DFT results

Formula & Symmetry & System & Theory & Remark & Volume per atom [Å³/atom] & experiment \\
\hline
Ga5P4As & R3m & +1.6% uniaxial strain along [1-100] & SevenNet-l3i5 (machine-learned potential) & - & 21.5 & - \\
InAlSb2 & P-4m2 & at 8 GPa & r²SCAN & - & 28.5 & - \\
NiMnNa2O4 & I-4m2 & (100) biaxial strain, ε = -0.8% & PET-OMat-S (machine-learned potential) & - & 10.5 & - \\
Mn2DyC2 & Fddd & - & GGA-PBE & - & 11.5 & - \\
ordered W0.5Mo0.5Ge0.5Si1.5 & Pm & (001) biaxial strain, ε = -2% & GGA-PBEsol & - & 13.3 & - \\
NbVS4 & P-6m2 & - & DFT-LDA & doubtful & 17.2 & - \\
HgZn5S5Te & P3m1 & - & Stillinger-Weber (force field) & - & 21.9 & - \\
zinc-blende AlSb & - & (001) biaxial strain, ε = -4.5% & DFT-LDA & - & 27.4 & unstrained AlSb (F-43m): volume = 28.86 Å³/atom (diffraction) \\
NiPtSi2 & Pmn21 & (100) biaxial strain, ε = -1.6% & GGA-PBE & - & 13.7 & - \\
TaNbC2 & Fd-3m & - & MACE-MPA-0 (machine-learned potential) & - & 11.3 & - \\
GeSiCSn & P3m1 & - & MACE-MPA-0 (machine-learned potential) & - & 18.7 & - \\
YSc4N5 & R-3m & - & GGA-PBE & - & 12.2 & - \\
MoMg2N2I & P-6m2 & - & revPBE & - & 16.1 & - \\
KLaBi & I4/mmm & - & MACE-MPA-0 (machine-learned potential) & - & 40.2 & - \\
LaB2C2 & P4/mbm & (001) biaxial strain, ε = +1% & PET-OMat-S (machine-learned potential) & - & 11.8 & unstrained LaB2C2 (P4/mbm): volume = 11.55 Å³/atom (diffraction) \\
Hf3P4 & I-43d & - & GGA-PBEsol & - & 16.7 & - \\